Calculated properties

formula & symmetry & system & experimental value & method & remark & result \\
\hline
WMoN2 & P3m1 & +1% uniaxial strain along [11-20] & - & MS2 & - & N(E) within ~0.2 eV of E$_{F}$ 0.672 states/eV per atom \\
tetragonal Cu$_{4}$SbAs & P4mm, #99 & +1% uniaxial deformation along [100] & - & GGA-PBEsol & - & N(E) within ~0.2 eV of E$_{F}$ 0.316 states/eV per atom; E$_{strain}$ 0.554 meV per atom; stress along the uniaxial loading direction (positive for tension) 1.131 GPa \\
hexagonal Nb$_{2}$BAs & P6$_{3}$/mmc, #194 & - & - & LDA & - & N(E) within ~0.2 eV of E$_{F}$ 0.311 states/eV per atom \\
orthorhombic InAuO & Cmme, #67 & (100)-plane biaxial strain: -3% & - & GGA-PBE & - & N(E) within ~0.2 eV of E$_{F}$ 0.089 states/eV per atom \\
hexagonal Hf$_{2}$S & P6$_{3}$/mmc, #194 & (11$\bar{2}$0)-plane biaxial strain: +1% & - & AM05 & - & N(E) within ~0.2 eV of E$_{F}$ 0.476 states/eV per atom \\
Pt2NiCu3 & P-3m1 & +2% biaxial strain in the (0001) plane & - & GGA-PBE & - & N(E) within ~0.2 eV of E$_{F}$ 0.868 states/eV per atom; spin polarization P close to the Fermi level -50.23 %; largest on-site spin moment 0.749 μ_B; E$_{strain}$ 9.608 meV per atom; average in-plane normal stress (+ tensile, − compressive) 5.645 GPa \\
MgAg2 & Cmcm & - & - & optB88-vdW & - & N(E) within ~0.2 eV of E$_{F}$ 0.322 states/eV per atom; energy relative to the C2/m phase -49.93 meV per atom \\
tetragonal KNa$_{3}$Ga$_{6}$ & I4mm, #107 & +3% biaxial strain in (001), no Poisson relaxation & - & LDA & doubtful: the k-mesh, or the interpolation on it, may be too coarse & N(E) within ~0.2 eV of E$_{F}$ 0.080 states/eV per atom \\
trigonal Al$_{2}$Pb & P$\bar{3}$m1, #164 & - & - & LDA & - & N(E) within ~0.2 eV of E$_{F}$ 0.465 states/eV per atom; mean Fermi velocity ⟨v$_{F}$⟩ 12.29 10⁵ m/s \\
orthorhombic HfTiN & Cmmm, #65 & -2% uniaxial deformation along [010] & - & LDA & - & N(E) within ~0.2 eV of E$_{F}$ 0.463 states/eV per atom \\
orthorhombic Se & Pmma, #51 & (010)-plane biaxial strain: +1.5% & - & MS2 & - & N(E) within ~0.2 eV of E$_{F}$ 0.506 states/eV per atom \\
tetragonal K$_{2}$PdF$_{4}$ & I4/mmm, #139 & (001)-plane biaxial strain: -1% & - & GGA-PBEsol & - & N(E) within ~0.2 eV of E$_{F}$ 0.247 states/eV per atom \\
rock-salt ScSb & Fm-3m & - & - & LDA & - & N(E) within ~0.2 eV of E$_{F}$ 0.185 states/eV per atom; mean Fermi velocity ⟨v$_{F}$⟩ 6.771 10⁵ m/s \\
hexagonal AuAg & P$\bar{6}$m2, #187 & - & - & SCAN & - & N(E) within ~0.2 eV of E$_{F}$ 0.281 states/eV per atom; mean Fermi velocity ⟨v$_{F}$⟩ 13.30 10⁵ m/s \\
tetragonal W$_{5}$Mo$_{2}$ & I4/mmm, #139 & (001)-plane biaxial strain: +1.2% & - & r²SCAN & - & N(E) within ~0.2 eV of E$_{F}$ 0.470 states/eV per atom \\
Heusler VMn$_{2}$Al & - & - & ordered moment = 1.5 μB (for Mn, give or take 0.3, by neutron diffraction) & r²SCAN & doubtful & N(E) within ~0.2 eV of E$_{F}$ 0.392 states/eV per atom; mean Fermi velocity ⟨v$_{F}$⟩ 4.535 10⁵ m/s; spin polarization P close to the Fermi level 19.85 %; largest on-site spin moment 3.239 μ_B \\
orthorhombic WNbCN & Pmm2, #25 & cell parameters taken from TaNbCN & - & GGA-PBEsol & - & N(E) within ~0.2 eV of E$_{F}$ 0.128 states/eV per atom \\
tetragonal KI$_{3}$ & I4/mmm, #139 & - & - & LDA & doubtful: it relaxed to a cell whose proportions differ from the given one's by over 8% & N(E) within ~0.2 eV of E$_{F}$ 0.588 states/eV per atom \\
cubic In & Pm$\bar{3}$m, #221 & - & - & WC & - & N(E) within ~0.2 eV of E$_{F}$ 0.535 states/eV per atom; mean Fermi velocity ⟨v$_{F}$⟩ 13.43 10⁵ m/s \\
cubic InLa & Pm$\bar{3}$m, #221 & cell parameters taken from ThLa & - & rev-vdW-DF2 & - & N(E) within ~0.2 eV of E$_{F}$ 0.674 states/eV per atom; mean Fermi velocity ⟨v$_{F}$⟩ 3.555 10⁵ m/s \\
orthorhombic Cr$_{4}$CN$_{3}$ & Cmmm, #65 & - & - & GGA-PBE & - & N(E) within ~0.2 eV of E$_{F}$ 0.750 states/eV per atom; spin polarization P close to the Fermi level 40.17 %; largest on-site spin moment 1.945 μ_B \\
trigonal GePb$_{2}$C$_{2}$Sn & P3m1, #156 & - & - & GGA-PBEsol & - & N(E) within ~0.2 eV of E$_{F}$ 0.405 states/eV per atom \\
trigonal Si$_{7}$C & P3m1, #156 & cell parameters taken from Ge$_{7}$C & - & GGA-PBEsol & - & N(E) within ~0.2 eV of E$_{F}$ 0.080 states/eV per atom \\
trigonal PbSi$_{5}$ & P3m1, #156 & +2.4% uniaxial deformation along [0001] & - & GGA-PBEsol & - & N(E) within ~0.2 eV of E$_{F}$ 0.190 states/eV per atom; E$_{strain}$ 4.792 meV per atom; stress along the uniaxial loading direction (positive for tension) 2.524 GPa \\
tetragonal ZrAu$_{2}$ & I4/mmm, #139 & - & - & GGA-PBEsol & - & N(E) within ~0.2 eV of E$_{F}$ 0.544 states/eV per atom; mean Fermi velocity ⟨v$_{F}$⟩ 2.486 10⁵ m/s; unscreened plasma energy averaged over polarisation directions 2.466 eV; bare in-plane plasma frequency ω$_{p}$,ab 2.635 eV; free-carrier plasma energy in the c direction 2.085 eV; direction-averaged ρλ 30.18 10⁻¹⁶ Ω m² \\
GeSi3C3Sn & P3m1 & -0.5% uniaxial strain along [1-100] & - & revPBE+D3(BJ) & - & N(E) within ~0.2 eV of E$_{F}$ 0.173 states/eV per atom \\
Ti2CN & P4/mmm & on the lattice of Zr2CN & unstrained Ti2CN (alloy, Fm-3m): Young's modulus = 430 GPa (sound velocity) & GGA-PBE & - & N(E) within ~0.2 eV of E$_{F}$ 0.451 states/eV per atom; mean Fermi velocity ⟨v$_{F}$⟩ 4.569 10⁵ m/s; VRH shear modulus G 80.48 GPa; VRH Young's modulus 178.5 GPa; stiffness matrix element C11 222.6 GPa; stiffness matrix element C12 -47.06 GPa \\
orthorhombic Zr$_{3}$TiN$_{4}$ & Pmmm, #47 & +1.6% biaxial strain in (010), no Poisson relaxation & - & LDA & - & N(E) within ~0.2 eV of E$_{F}$ 0.386 states/eV per atom \\
orthorhombic PbGeSi & Imma, #74 & cell parameters taken from SnGeSi & - & RPBE & - & N(E) within ~0.2 eV of E$_{F}$ 0.173 states/eV per atom \\
monoclinic Ta$_{3}$NbC$_{4}$ & C2/m, #12 & -0.5% uniaxial deformation along [001] & - & GGA-PBE & - & N(E) within ~0.2 eV of E$_{F}$ 0.340 states/eV per atom; E$_{strain}$ 0.429 meV per atom; stress along the uniaxial loading direction (positive for tension) -2.422 GPa \\
orthorhombic RuNiCu$_{2}$ & Pmm2, #25 & - & - & GGA-PBE & - & N(E) within ~0.2 eV of E$_{F}$ 1.096 states/eV per atom; mean Fermi velocity ⟨v$_{F}$⟩ 2.264 10⁵ m/s; unscreened plasma energy averaged over polarisation directions 4.168 eV; direction-averaged ρλ 9.012 10⁻¹⁶ Ω m² \\
hexagonal SiC & P$\bar{6}$m2, #187 & - & - & GGA-PBEsol & - & N(E) within ~0.2 eV of E$_{F}$ 0.285 states/eV per atom; mean Fermi velocity ⟨v$_{F}$⟩ 10.83 10⁵ m/s \\